First-principles data

Compound  Symmetry  System  lab value  Method  Remark  Result
ZrSnSSe3  Pmn21  -  -  r2SCAN+D3(BJ)  doubtful: the gap is so narrow that the bands may be crossed or inverted  computed VBM–CBM gap 0.1 eV
Cs2MoOF5  I4mm  -  -  LDA  doubtful: it includes the strain energy of another functional's geometry  ΔH_f -3.0 eV per atom
Ir-Pt-Ni compound IrPt4Ni5  P4/mmm  -  -  PET-OMat-S (machine-learned potential)  -  ΔH_f -0.1 eV per atom
Nb-W-Rh compound Nb6WRh  I4/mmm  -  -  HSE12  -  average DOS within approximately ±0.2 eV of the Fermi level 0.456 states/eV per atom
Ge5Si2C  Cmm2  neutral Ge-on-C antisite, 32-atom cell  -  GFN1-xTB (tight binding)  -  average DOS within approximately ±0.4 eV of the Fermi level 0.136 states/eV per atom
YZnGeN3  Cc  -  -  PBEsol  -  computed widest band gap in the vicinity of the Fermi level 2.307 eV; computed occupied-unoccupied gap 2.307 eV
magnesium zinc oxide MgZnO2  Pmc21  P_O (next to 3 Mg and 1 Zn), 1 in 16  MgZnO2 (alloy, P63mc): band gap = 4.5 eV (film)  DD-RSH-CAM  -  computed widest band gap in the vicinity of the Fermi level 2.529 eV; computed occupied-unoccupied gap 2.529 eV; total spin moment m_s of the cell 1 μB; maximum spin magnetic moment on a single atom 0.359 μB
barite-type TlO4Cl (001)  -  11.2 Å film  -  HSEsol+SOC  doubtful: it includes the strain energy of another functional's geometry  surface energy σ 0.1 J m⁻²
Ba2OHI (100)  C2/m  6.1 Å film  -  LDA  -  computed smallest direct gap 2.949 eV
BaTaNO2  Imma  -  -  MACE-MPA-0 (machine-learned potential)  -  average volume per atom 14 A^3/atom
In2Al2As3Sb  P3m1  Te_Sb, 1 in 4  -  r²SCAN  -  a-axis length 4.263 angstrom; unit cell dimension c 13.98 angstrom; mean dopant–neighbour distance over the 4 closest atoms 2.800 angstrom; ΔV_atom/V_atom 0.966 %
Mg-Rh-In compound Mg2RhIn3  Pmma  V_Mg (q = 0) (10-fold site), 24-atom cell, from the pure elements  -  HSE06  doubtful: it includes the strain energy of another functional's geometry  E_form 1.3 eV
platinum boride Pt4B  R-3m  (0001)-oriented surface, 10.5 Å film  -  vdW-DF3-opt2  -  WF 5.7 eV
scandium palladium silicide ScPdSi  Pnma  (001)-oriented surface, 3.7 Å film  -  r²SCAN  -  WF 3.3 eV
InGa2Te2Se  Cm  -  -  PET-MAD-S 1.6+D3(BJ) (machine-learned potential)  without LO-TO splitting  highest optical phonon frequency at Γ 288 cm-1
Mn-Pd-Ni compound Mn2PdNi9  P4/mmm  -  -  TM  doubtful: it includes the strain energy of another functional's geometry  ΔH_f -0.1 eV per atom
ZrCrAlC  P-6m2  (11-20) surface, 6.1 Å film  -  r²SCAN  -  net magnetic moment μ 0.4 μB/atom
Ta2NbP3  R32  (10-10) surface, 9.9 Å film  -  PBEsol  doubtful: the average over energy may be far from the value at the Fermi level itself, and can even change the other way  average DOS within approximately ±0.2 eV of the Fermi level 0.495 states/eV per atom
Rb2SrSn2Se4  C2/m  -  -  PET-OMat-S (machine-learned potential)  without LO-TO splitting  highest optical phonon frequency at Γ 192 cm-1
lanthanum gallium aluminum germanide La2GaAl2Ge  P-6m2  (11-20)-oriented surface, 8.6 Å film  -  optB88-vdW  -  average DOS within approximately ±0.2 eV of the Fermi level 0.788 states/eV per atom
Fe-Zn compound FeZn  P4/mmm  (110)-oriented surface, 7.1 Å film  -  r²SCAN  -  net magnetic moment μ 1.3 μB/atom
Y3Pd4Ga4  C2/m  Cd substituting for Ga, 1 in 12  -  r²SCAN  -  a-axis length 8.240 angstrom; lattice parameter b 14.18 angstrom; unit cell dimension c 4.170 angstrom; mean dopant–neighbour distance over the 10 closest atoms 2.930 angstrom; ΔV_atom/V_atom 1.070 %
Fe-Co-Ni compound FeCo4Ni2  Cm  -  -  PBEsol  -  average DOS within approximately ±0.4 eV of the Fermi level 1.226 states/eV per atom; spin polarization near the Fermi level -50.41 %; maximum spin magnetic moment on a single atom 2.200 μB
VW3N4  Pmm2  neutral W vacancy (site 2 of 3), 32-atom cell  -  HSE06  -  average DOS within approximately ±0.4 eV of the Fermi level 0.314 states/eV per atom